Calculated properties

DFT-PBEsol gives ordered Hf$_{0.5}$Zr$_{0.5}$IrCoPb in P$\bar{4}$m2, No. 115 a net moment of 0.25 μB/atom. mBEEF gives C10H8ClP3 in P-1 (remark: doubtful: it includes the strain energy of another functional's geometry) an energy of formation of 0.04 eV/atom. DFT-HSE06 gives BaHgZn$_2$ in R3m, No. 160 a theoretical band gap of 0.00 eV. r2SCAN+D3(BJ) gives C$_8$H$_{12}$N$_4$ in P$\bar{1}$, No. 2 (at 1 GPa) (remark: without LO-TO splitting) a top optical phonon of 3175 cm-1. optB86b-vdW predicts that Pd$_2$CuSn in Pmmm, No. 47 (at 4 GPa) (remark: doubtful: it includes the strain energy of another functional's geometry) has an enthalpy relative to the P4/mmm structure of 28.76 meV/atom. DFT (LDA) gives BS in Fmm2, No. 42 (on the lattice of BSe) a hole mass (harmonic mean over directions) of 1.093 m_e. In experiments on unstrained BS (R-3m), the hole mass is 0.93 m_e (in the basal plane, 295 K, micro-ARPES). DFT-HSE06 predicts that ordered Ta$_{0.25}$Nb$_{1.75}$N in P3m1, No. 156 has a theoretical band gap of 0.00 eV. vdW-DF-cx predicts that BaLa2Co in R-3m has a volume of 33.1 Å³/atom. DFT-HSE06 predicts that MgZr$_3$N$_4$ in Pm$\bar{3}$m, No. 221 has a bulk modulus of 253 GPa. DFT-r2SCAN gives CuBi3O6 in P2/m a lattice constant a of 3.966 Å, a lattice constant b of 5.572 Å, a lattice constant c of 6.768 Å, a density of 8.944 g/cm³, a mean distance to the nearest neighbour of 2.067 Å and a β of the conventional cell of 102.5 °. HSE06+BSE predicts that COS in R3m, No. 160 has a binding energy of the lowest direct exciton of 4.377 eV and an energy of the lowest bright exciton of 4.865 eV. HSEsol predicts that Ca$_3$GeO$_5$ in P$\bar{4}$3m, No. 215 (-1% biaxial strain in the (001) plane) has a theoretical band gap of 3.94 eV. r2SCAN+D3(BJ) gives 1T-PtSe$_2$ in P$\bar{3}$m1, No. 164 (+5.4% shear strain between [1-100] and [11-20]) a mean distance to the nearest neighbour of 2.494 Å, a shortest distance from Se to its first shell of neighbours of 2.494 Å and a longest distance from Se to its first shell of neighbours of 2.536 Å. PET-OMat-S (machine-learned potential) gives ordered In$_{0.6}$Al$_{0.4}$P$_{0.8}$As$_{0.2}$ in Imm2, No. 44 (remark: without LO-TO splitting) a top optical phonon of 411 cm-1. DFT-r2SCAN predicts that Ta$_3$Cr$_4$ in I4/mmm, No. 139 (remark: without LO-TO splitting) has a top optical phonon of 348 cm-1. N12-SX gives CuBiO$_2$ in P6$_3$/mmc, No. 194 an extinction coefficient at 589 nm of 0.000. HSEsol predicts that Pb$_2$Sn$_2$HgS$_5$ in Cm, No. 8 has a theoretical band gap of 0.96 eV. DFT-r2SCAN predicts that Ti3MoPb2 in Cmmm has a volume of 18.6 Å³/atom. HSE06+D3 gives CS$_2$ in R$\bar{3}$c, No. 167 (at 1 GPa) a theoretical smallest direct gap of 3.895 eV and a median energy of the optical transitions of 5.300 eV. HSEsol gives CaCoS$_2$O$_8$ in C2/m, No. 12 (spins parallel) a theoretical band gap of 4.70 eV. DFT-PBEsol gives HfTa$_2$N in Cmc2$_1$, No. 36 a theoretical band gap of 0.00 eV. DFT-HSE06 gives PbCrF$_4$ in C2/m, No. 12 a theoretical band gap of 3.57 eV. DFT-r2SCAN predicts that MnCoCd2 in P4/mmm has a lowest optical phonon at the zone centre (negative if imaginary) of 98.05 cm⁻¹. TM gives ordered Sn$_{0.4}$Si$_{0.2}$Ge$_{0.4}$ in R3m, No. 160 (-2.4% biaxial strain in the (0001) plane) a density of states within about 0.2 eV of the Fermi level of 0.140 states/eV per atom.